Computed values

| Compound | Symmetry | Case | measured | Theory | Remark | Theoretical direct gap Eg,dir [eV] |
|---|---|---|---|---|---|---|
| barium cadmium oxide BaCdO2 | R-3m, #166 | - | - | B3PW91 | - | 3.888 |
| Na2H2ClF3 | Pm, #6 | (001) plane strained biaxially by +3% | - | sX-LDA | - | 5.567 |
| CaAl2Te2Se2 | Pnc2, #30 | - | - | DFT-LDA | - | 1.956 |
| NaLiTeO4 | I-4 | +1.6% uniaxial strain along [110] | - | GW (G0W0@HSE06) | - | 7.114 |
| Cs2CaZn2Se3S | Cm, #8 | at the lattice parameters of Cs2SrZn2Se3S | - | DD-r2SCANH | - | 3.694 |
| rock salt BaO | - | - | smallest direct gap 3.98 eV (NaCl type, single crystal, 2 K, direct gap at X point) | HSEsol | - | 3.231 |
| half-Heusler ZrRhSb | - | - | - | HSE06 hybrid DFT | - | 2.535 |
| Sb4Se3 | Pnma, #62 | P = 1.5 GPa | - | HSE06+D3(BJ) | - | 1.450 |
| ZrHf2SSe5 | P3m1, #156 | -1% [11-20] uniaxial strain | - | rVV10 | - | 0.810 |
| BaCaPtO3 | C2/m | on the lattice of BaSrPtO3 | - | DD-PBE0+SOC | - | 2.224 |
| LaTaN2Se | P4mm, #99 | - | - | MS2 | - | 0.836 |
| CsRbH2S2 | Pm, #6 | - | - | HISS | - | 4.697 |
| scandium copper indium oxide ScCu3In2O6 | P-3m1, #164 | - | - | HSE06 hybrid DFT | - | 2.838 |
| Cd2HgS2Te | Imm2 | -1.5% biaxial strain in the (010) plane | - | B1WC | - | 0.828 |
| zinc blende CdTe | F-43m, #216 | +4.5% [110] uniaxial strain | unstrained CdTe (zincblende, F-43m): band gap 1.43 eV (298 K) | HSE06 hybrid DFT | - | 1.363 |
| 2H-WSe2 | P63/mmc | +4.5% shear strain between [11-20] and [0001] | unstrained WSe2 (2H, P63/mmc): smallest direct gap 1.71 eV (77 K, A exciton transition energy, exciton binding not added) | DFT-LDA | - | 1.618 |
| GeSi3 | P-4m2, #115 | biaxially strained by +1.5% in the (001) plane, cell otherwise fixed | - | GGA-PBEsol | - | 0.476 |
| calcium magnesium selenide Ca2MgSe3 | P-3m1, #164 | - | - | SCAN+rVV10 | - | 3.466 |
| Cs4Na2Li2TeSe3 | Fmm2, #42 | P = 6 GPa | - | r2SCAN meta-GGA | - | 2.518 |
| aluminum gallium selenide AlGa3Se6 | P1, #1 | - | - | HSE06 hybrid DFT | - | 2.097 |
| intermetallic LiScAuTl | F-43m, #216 | - | - | MGGAC | doubtful: the gap is so narrow that the bands may be crossed or inverted | 0.919 |
| Ag2CdGeS4 | I-42m, #121 | at the lattice parameters of Ag2CdSnS4 | unstrained Ag2CdGeS4 (Pna21): band gap 2.32 eV (UV/vis/NIR diffuse reflectance) | r2SCAN meta-GGA | - | 0.825 |
| AlGa3P2Sb2 | C2, #5 | biaxially strained by -3% in the (100) plane, cell otherwise fixed | - | DFT-LDA | - | 1.227 |
| δ-GaSe | P63mc | +2% uniaxial strain along [1-100] | GaSe (P63mc): band gap 3.5 eV (film, 1 layer, 77 K, scanning tunnelling spectroscopy) | r2SCAN+D3(BJ) | - | 1.273 |